First-principles data

rhombohedral BiMn2O6Sc (R3, no. 146) was studied in CHGNet 0.3.0 (machine-learned potential), where its isotropic shear modulus μ (Hill approximation) equals 36.56 GPa, its polycrystalline Young's modulus (Hill) equals 99.09 GPa, its single-crystal elastic constant C11 equals 190.5 GPa, its single-crystal elastic constant C12 equals 117.8 GPa, its single-crystal elastic constant C13 equals 80.04 GPa and its single-crystal elastic constant C33 equals 129.0 GPa.
Within MACE-MPA-0 (machine-learned potential), hexagonal AlGdHg (P63/mmc, no. 194) is found to have a lowest Γ-point phonon frequency excluding acoustic modes (imaginary reported as negative) of -66.83 cm^-1.
tetragonal BiHf2NaO6 (P4/mmm, no. 123) was studied in r2SCAN (remark: doubtful: it includes the strain energy of another functional's geometry), where its formation energy per atom equals -2.7 eV atom⁻¹.
Within MACE-MPA-0 (machine-learned potential), Sr6SiGeO2 (Imm2) is found to have a volume of 26 Å3/atom.
monoclinic PtS2SnTe2 (P2/m, no. 10) (+1.5% (001) biaxial strain) was studied in TPSS, where its DOS within ~0.2 eV of EF equals 0.198 states/eV per atom.
KNaSbNbO6 (F-43m) (+3% biaxial strain in the (110) plane, other dimensions held) was studied in PBE (remark: doubtful), where its electron band mass equals 0.33 m0.
rhombohedral CLaLuO (R3m, no. 160) was studied in PBEsol (remark: doubtful), where its lowest Γ-point phonon frequency excluding acoustic modes (imaginary reported as negative) equals -159.4 cm^-1.
trigonal Al3As2Sb (P3m1, no. 156) (-3% (0001) biaxial strain) was studied in PBE, where its out-of-plane strain ε⊥ for the (0001) orientation equals 1.543 %.
monoclinic Bi2NbTa (Pc, no. 7) was studied in PBEsol, where its volumetric mass density equals 12.85 g cm⁻³, its mean NN distance equals 2.847 Å, its lattice parameter a equals 5.372 Å, its b-axis lattice constant equals 5.373 Å, its lattice constant c equals 6.754 Å and its cell angle beta (conventional cell) equals 113.4 deg.
tetragonal Ge2HfO6Ti (I4mm, no. 107) was studied in PBEsol+U, where its calculated direct band gap equals 2.662 eV.
orthorhombic AlFe2La3O9 (Cmmm, no. 65) was studied in LDA, where its magnetic moment equals 0.4 μB per atom.
trigonal AgPd (P3m1, no. 156) was studied in AM05, where its DOS within ~0.2 eV of EF equals 0.702 states/eV per atom and its average vF equals 4.416 10⁵ m/s.
When BP (F-43m) is measured, the smallest direct gap is 4.25 eV (film, photo- and electroreflectance). Within HSE06, wurtzite BP (+3% axial strain in the [11-20] direction) is found to have a calculated direct band gap of 3.236 eV.
In the lab, O3RuSr (orthorhombic perovskite, Pnma) at ambient pressure shows a density of 6518 kg/m³. Within PBEsol, orthorhombic O3RuSr (Cmcm, no. 63) (P = 20 GPa) is found to have a lattice parameter a of 3.133 Å, a b-axis lattice constant of 9.464 Å, a lattice constant c of 7.272 Å, a volumetric mass density of 7.292 g cm⁻³, a mean NN distance of 2.038 Å and a d_min(O–first shell) of 1.891 Å.
trigonal CGe7 (P3m1, no. 156) was studied in PBEsol, where its K0 equals 78 GPa.
monoclinic SSb2Te2 (Cm, no. 8) was studied in PBEsol+D3, where its calculated direct band gap equals 0.332 eV.